First-principles data

BaAg₂Ga₃ (space group P6/mmm)
functional: HSE
volume per atom: 22 A^3/atom

Sn₂Re₂Se₅Te₃ (space group P3m1)
functional: HSE12s
calculated band gap Eg: 0.0 eV

Cr₂HfTaC₂N₂ (space group C2/m)
functional: HSE
magnetization M: 0.6 μB per atom

Mn4P3 (space group C2/m)
functional: GGA-PBEsol
crystallographic density Dx: 6.470 g cm⁻³
average nearest-neighbor distance ⟨dNN⟩: 2.219 Å
lattice parameter a: 12.42 Å
cell length b: 3.108 Å
c lattice constant: 8.473 Å
conventional-cell β: 101.1 deg

C₁₀H₁₂N₂Te₄ (space group P-1)
functional: rVV10
crystallographic density Dx: 2.847 g cm⁻³
average nearest-neighbor distance ⟨dNN⟩: 1.265 Å
lattice parameter a: 5.779 Å
cell length b: 8.480 Å
c lattice constant: 9.057 Å
d_avg (Te site to first-shell neighbours): 2.151 Å

Zr8Cr (space group I4/mmm)
functional: MACE-MPA-0 (machine-learned potential)
C11: 47.77 GPa
C12: 130.2 GPa
C13: 68.30 GPa
C33: 100.7 GPa
C44: 29.63 GPa

SbAlCl₆ (space group C2/m), -0.5% biaxial strain in the (010) plane
functional: r²SCAN+D3(BJ)
E_strain: 0.169 meV per atom
half-trace of the in-plane stress tensor (compression negative): -0.065 GPa

SrNiPdGaSi (space group Pma2)
functional: r²SCAN
volume per atom: 18 A^3/atom

ordered SrTe₀.₇₅S₀.₂₅ (space group Pm-3m), -1% uniaxial strain along [001]
functional: GGA-PBEsol
E_strain: 1.054 meV per atom
uniaxial stress (+ tensile, − compressive): -0.955 GPa

Al8SiCN4S2 (space group Amm2), -4.5% uniaxial strain along [100]
functional: r²SCAN
volume per atom: 14 A^3/atom

In12C2P3N (space group P1), +1.2% biaxial strain in the (001) plane
functional: r²SCAN
near-Fermi-level density of states (DOS, window half-width ≈ 0.4 eV): 0.246 states/eV per atom
E_strain: 1.540 meV per atom
half-trace of the in-plane stress tensor (compression negative): 1.026 GPa

Mo₅Cr (space group C2/m), +0.5% uniaxial strain along [010]
functional: MACE-MPA-0 (machine-learned potential)
E_strain: 0.457 meV per atom
uniaxial stress (+ tensile, − compressive): 1.937 GPa

TaNiGa2 (space group P4/mmm)
functional: PET-OMat-S (machine-learned potential)
volume per atom: 15 A^3/atom

bismuth selenoiodide (space group P2₁/m), -1% biaxial strain in the (100) plane
functional: mBEEF
directionally averaged hole effective mass (harmonic mean): 2.014 mₑ

BaMg2P2O8 (space group P-3), -2% biaxial strain in the (0001) plane
functional: HSE
calculated band gap Eg: 6.8 eV

BaAl₂HfO₆ (space group R-3)
functional: mBEEF
formation energy per atom: -3.4 eV per atom

MgErIr₄ (space group F-43m)
functional: AM05+U
volume per atom: 17 A^3/atom

As4Se3 (space group R-3m)
functional: r²SCAN+D3(BJ)
formation energy per atom: -0.1 eV per atom

Ti₄Ni₄GeSi₃ (space group Pm), -0.5% uniaxial strain along [100]
functional: GGA-PBEsol
volume per atom: 13 A^3/atom

Ba₂Ni₂Al (space group Immm)
functional: MACE-MPA-0 (machine-learned potential)
compression modulus: 26 GPa

Cu₄Cl₂IBr (space group I-4)
functional: r²SCAN
formation energy per atom: -0.5 eV per atom

RuNi3Cu4 (space group Cmm2)
functional: vdW-DF-C09
near-Fermi-level density of states (DOS, window half-width ≈ 0.2 eV): 1.223 states/eV per atom
DOS spin polarization near EF: -28.87 %
maximum atom-resolved spin moment: 0.326 μB

CdSc₂Zr (space group P4/mmm), +2.25% biaxial strain in the (001) plane
functional: N12
near-Fermi-level density of states (DOS, window half-width ≈ 0.2 eV): 1.074 states/eV per atom
average band velocity magnitude at EF: 2.201 10⁵ m/s
half-trace of the in-plane stress tensor (compression negative): 1.626 GPa

Zn₇S₂Se₂Te₃ (space group R3m)
functional: r²SCAN
electron effective mass m*: 0.15 mₑ

Bi₂OS₂ (space group P4/nmm), at 4 GPa
functional: HSE06+D3
calculated smallest direct gap: 1.191 eV
experiment: Bi2OS2 (P4/nmm): optical gap = 0.99 eV (from a Tauc plot that assumes a direct transition, at an unstated temperature, by diffuse reflectance, on a powder)

Ag₂AsOF₅ (space group Imm2)
functional: GGA-PBEsol
calculated band gap Eg: 1.2 eV

Li₂MnSiSe₄ (space group I-42m)
functional: optB86b-vdW
maximum atom-resolved spin moment: 4.174 μB

Ga₄PAsBiSb (space group Pm), on the lattice of In4PAsBiSb
functional: r²SCAN
calculated band gap Eg: 0.0 eV

InGa₃Al₄As₈ (space group C2)
functional: PET-MAD-S 1.6 (machine-learned potential)
compression modulus: 65 GPa

SrAgAl₃Ga₃ (space group P4mm)
functional: HSE
remark: doubtful
near-Fermi-level density of states (DOS, window half-width ≈ 0.2 eV): 0.237 states/eV per atom

Nb₃Al₂Mo₃ (space group Immm)
functional: LDA
near-Fermi-level density of states (DOS, window half-width ≈ 0.2 eV): 0.555 states/eV per atom

BaPbPCl (space group R3m)
functional: r²SCAN
formation energy per atom: -1.4 eV per atom